Simulation summary

In the lab, unstrained TiTe2 (CdI2 type, P-3m1) shows a = 3.782 Å (X-ray diffraction) and a density of 6.26 g/cm³ (X-ray diffraction). When CdI2-type TiTe2 (+1.2% uniaxial strain along [1-100]) is calculated with PBE+D3(BJ), the a-axis lattice constant is 3.727 Å, the lattice parameter c is 6.352 Å, the density is 6.636 g/cm³, the average nearest-neighbor distance is 2.748 Å, the minimum distance from Ti to its nearest neighbors is 2.748 Å and the longest Ti–X distance (X = first-shell neighbor) is 2.757 Å. When ScGaSi2O7 (C2, no. 5) is calculated with MACE-MPA-0 (machine-learned potential) (remark: without LO-TO splitting), the highest Γ-point phonon frequency is 1086 cm^-1. When Hf2Fe3Ge (P6_3/mmc, no. 194) is calculated with GGA-PBE, the maximum spin magnetic moment on a single atom is 1.660 μ_B. We ran PET-MAD-S 1.6 (machine-learned potential) on Pt3Cu (Pmmm, no. 47) (at 2.5 GPa) and found that its lowest zone-center optical phonon frequency (negative if imaginary) is 77.03 cm^-1. When HfCo2PdSi4 (Pm, no. 6) is calculated with SevenNet-0 (machine-learned potential), the G_Hill is 43.78 GPa, the E_VRH is 119.4 GPa, the Voigt-Reuss-Hill Poisson ratio ν_VRH is 0.363, the longitudinal acoustic velocity (polycrystalline average) is 5.142 km s⁻¹, the aggregate shear-wave velocity V_S is 2.383 km s⁻¹ and the Debye temperature from elastic constants is 332.6 K. As measured, unstrained BaTiO3 (perovskite, P4mm) has a band gap of 3.3 eV (approximate). When tetragonal BaTiO3 (P4mm) (-1.2% uniaxial strain along [110]) is calculated with HSEsol, the calculated energy band gap is 3.23 eV. Experimentally, MgSe (phase not stated) has a formation enthalpy of -272.9 kJ/mol. When NiAs-type MgSe (P63/mmc) is calculated with WC, the formation enthalpy is -1.27 eV/atom. When Y3TiO6 (P-62m, no. 189) (+2.25% biaxial strain in the (0001) plane) is calculated with r²SCAN, the volume per atom is 17.6 Å^3/atom. We ran PET-OMat-S (machine-learned potential) on Hg2ZnS2Se (Imm2) and found that its G_Hill is 19.90 GPa and its E_VRH is 52.86 GPa. As measured, unstrained NaTaO3 (Pm-3m) has a volume of 12.15 Å³/atom (diffraction). We ran GGA-PBE on cubic NaTaO3 (Pm-3m, no. 221) (+3% uniaxial strain along [001]) and found that its volume per atom is 12.9 Å^3/atom. We ran GGA-PBEsol on Sn3GeO8 (I-42m) (-2.4% biaxial strain in the (001) plane) and found that its strain perpendicular to the (001) plane is 2.690 %. We ran MEAM (force field) on MnCoFe6 (Pmm2, no. 25) and found that its compression modulus is 175 GPa. When AgLiCl2 (R-3m) is calculated with GW (G0W0 from PBE), the calculated energy band gap is 4.39 eV. We ran GGA-PBEsol on Ta2W3CN4 (P-6m2, no. 187) (-2% biaxial strain in the (11-20) plane) and found that its mean density of states in a window of roughly ±0.2 eV centred on E_F is 0.424 states/eV per atom, its E_strain is 21.52 meV atom⁻¹ and its average in-plane stress (σ_xx + σ_yy)/2 (tensile > 0) is -16.43 GPa. When MnFe6Pt (Cmmm, no. 65) (at 1.5 GPa) is calculated with GGA-PBE, the volume per atom is 12.1 Å^3/atom. When CeLaCo2Si2 (P4mm) is calculated with GGA-PBEsol, the formation enthalpy is -0.69 eV/atom. We ran rSCAN on ZrTi (Pm-3m) (at 15 GPa) and found that its volume per atom is 17.5 Å^3/atom. When PbZnTe2 (P-6m2) (at 1.5 GPa) is calculated with PBE+D3(BJ), the volume per atom is 33.9 Å^3/atom. We ran GGA-PBE on phi-AgIn2 (I4/mcm, no. 140) (+1.6% biaxial strain in the (001) plane) (remark: doubtful: the k-mesh, or the interpolation on it, may be too coarse) and found that its mean density of states in a window of roughly ±0.2 eV centred on E_F is 0.439 states/eV per atom, its E_strain is 2.437 meV atom⁻¹ and its average in-plane stress (σ_xx + σ_yy)/2 (tensile > 0) is 0.854 GPa. Experiment gives KInSe2 (C2/c) a volume of 31.17 Å³/atom (diffraction). We ran r²SCAN on KInSe2 (P-4m2, no. 115) and found that its volume per atom is 34.8 Å^3/atom. When Ba5P4 (Pnma, no. 62) is calculated with GGA-PBE, the calculated minimum vertical band gap is 1.003 eV. We ran GGA-PBE on Sc2Co3Si5 (C2/c, no. 15) and found that its magnetic moment per atom is 0.03 μ_B/atom. When In5GaAs5Sb (P3m1, no. 156) is calculated with PET-MAD-S 1.6 (machine-learned potential), the volume per atom is 28.5 Å^3/atom. We ran GGA-PBE on Li2SrSnS4 (I-42m) (+2.4% uniaxial strain along [100], other dimensions held) and found that its directional harmonic mean hole mass ⟨1/m_h*⟩⁻¹ is 0.890 mₑ, its E_strain is 2.881 meV atom⁻¹ and its axial stress under uniaxial loading (tensile positive) is 1.724 GPa. When H2NiO2 (P-3m1, no. 164) (started as P-3m1) is calculated with SCAN, the magnetic moment per atom is 0.40 μ_B/atom. When ZnGeN2 (P-6m2, no. 187) is calculated with r2SCAN+rVV10, the mean Fermi velocity ⟨v_F⟩ is 3.595 10⁵ m/s. When NbRu3Al2 (Cmmm, no. 65) (+1.2% uniaxial strain along [001]) is calculated with GGA-PBEsol, the volume per atom is 14.0 Å^3/atom. We ran rVV10 on KO3Br (R3m, no. 160) and found that its directional harmonic mean hole mass ⟨1/m_h*⟩⁻¹ is 1.383 mₑ. When In3GaS4 (P3m1) is calculated with PBE+D3(BJ), the directional harmonic mean hole mass ⟨1/m_h*⟩⁻¹ is 0.294 mₑ. We ran PW91 on ZrTiGe2 (Pmmn, no. 59) and found that its mean density of states in a window of roughly ±0.4 eV centred on E_F is 0.492 states/eV per atom. When CaMg2PBi (P3m1, no. 156) (+1.2% biaxial strain in the (11-20) plane) is calculated with MACE-MPA-0+D3(BJ) (machine-learned potential) (remark: without LO-TO splitting), the highest Γ-point phonon frequency is 297 cm^-1. In experiments on BaSnO3 (Pm-3m), the volume is 13.87 Å³/atom (diffraction). When BaSnO3 (R32, no. 155) is calculated with MACE-MPA-0 (machine-learned potential), the volume per atom is 16.7 Å^3/atom.